Calculated properties

Janus SnSSe (space group P3m1, no. 156) by r²SCAN+rVV10 => computed bandgap energy 1.0 eV; vs experiment: SnSSe (alloy, P-3m1): band gap 1.59 eV (nanostructure, diffuse reflectance)